Computed values

At the SevenNet-l3i5 (machine-learned potential) level, TaNb5As2P4 (Imm2) shows an atomic volume of 16.8 Å^3/atom.

According to rev-vdW-DF2, SiCN2H5BrCl2 (Pmm2) (under 2 GPa pressure) has an atomic volume of 13.8 Å^3/atom.

According to PBE+D3(BJ), beta-antimony telluride (under 1 GPa pressure) has an atomic volume of 30.0 Å^3/atom. In experiments on Sb2Te3 (R-3m) at ambient pressure, the volume is 31.24 Å³/atom (diffraction).

According to MACE-MPA-0 (machine-learned potential), SnSiO4 (C2) (+3% uniaxial strain along [001]) has an atomic volume of 19.2 Å^3/atom.

According to SevenNet-0 (machine-learned potential), Bi2TiAlO6 (Amm2) (-2% strain applied along the [010] axis) has an atomic volume of 12.3 Å^3/atom.

At the PBE level, PrFe3In2 (P6/mmm) shows an atomic volume of 18.8 Å^3/atom.

At the PBEsol level, NaZn2 (Fd-3m) (under 2.5 GPa pressure) shows an atomic volume of 17.1 Å^3/atom.

At the optB88-vdW level, SnGe (F-43m) shows an atomic volume of 29.8 Å^3/atom.

According to PBE+D3, ordered Mg0.5Zn0.5Te (P3m1) ((0001)-plane biaxial strain: -2.4%) has an atomic volume of 29.8 Å^3/atom.

According to LDA, W2CoPt (Pmm2) has an atomic volume of 13.7 Å^3/atom.

According to PBEsol, AlCo2 (Fd-3m) has an atomic volume of 11.7 Å^3/atom.

According to PBEsol, lithium nickel oxide (C2/m) ((100)-plane biaxial strain: +3%) has an atomic volume of 8.5 Å^3/atom.

At the SevenNet-0 (machine-learned potential) level, zirconium nitride fluoride (P-43m) shows an atomic volume of 12.4 Å^3/atom.

According to rigid-ion Morse (force field), ordered Zr0.25Ti0.75O2 (P1) ((001)-plane biaxial strain: +1%) (remark: doubtful) has an atomic volume of 12.3 Å^3/atom.

According to PET-OMAD-S (machine-learned potential), WSeO6 (P4/mmm) has an atomic volume of 12.9 Å^3/atom.

At the LDA level, Hg6Sn2Se7Te (Pm) shows an atomic volume of 23.5 Å^3/atom.

According to PET-MAD-S 1.6 (machine-learned potential), PdAl2 (Fm-3m) has an atomic volume of 17.3 Å^3/atom.

At the AM05 level, CrTiCN (R3m) (remark: doubtful) shows an atomic volume of 8.9 Å^3/atom.

At the r²SCAN+rVV10 level, Al2InGaSe6 (R3) (under 6 GPa pressure) shows an atomic volume of 20.5 Å^3/atom.

According to PBE+U, GdNi4Cd2 (I4/mcm) has an atomic volume of 16.6 Å^3/atom.

According to PBE, LuScAlN3 (I4mm) has an atomic volume of 11.4 Å^3/atom.

At the PBEsol level, Mg2LiNi3In2 (P-4m2) (remark: doubtful: the cell isn't fully relaxed) shows an atomic volume of 14.9 Å^3/atom.

According to AM05, L12 PdAu3 (Pm-3m) has an atomic volume of 16.2 Å^3/atom.

According to PBE+U, LaTbFeO4 (Cmc2_1) has an atomic volume of 13.9 Å^3/atom.

According to CHGNet 0.3.0 (machine-learned potential), LaGdV2O6 (P4/mmm) (remark: not the ground state) has an atomic volume of 12.1 Å^3/atom.

According to GFN1-xTB (tight binding), ordered Sn0.2Si0.8 (R-3m) ((10-10)-plane biaxial strain: +2.4%) has an atomic volume of 24.4 Å^3/atom.

According to GFN1-xTB (tight binding), Ge4C (I-4m2) has an atomic volume of 19.2 Å^3/atom.

At the PET-MAD-S 1.6 (machine-learned potential) level, cubic Sr2ZnMoO6 shows an atomic volume of 12.5 Å^3/atom. As measured, Sr2ZnMoO6 (I4/m) has a volume of 12.46 Å³/atom (diffraction).

At the PBE+D3(BJ) level, ZrSn2SSe5 (P3m1) shows an atomic volume of 24.7 Å^3/atom.

At the PET-MAD-S 1.6 (machine-learned potential) level, MgS2 (R-3m) shows an atomic volume of 20.5 Å^3/atom.

At the WC level, ordered Si0.5Ge0.5 (I-4m2) shows an atomic volume of 17.1 Å^3/atom.

According to PBEsol, MgZn2O3 (Cm) (Cm ordering, 50% unlike pairs) has an atomic volume of 11.8 Å^3/atom.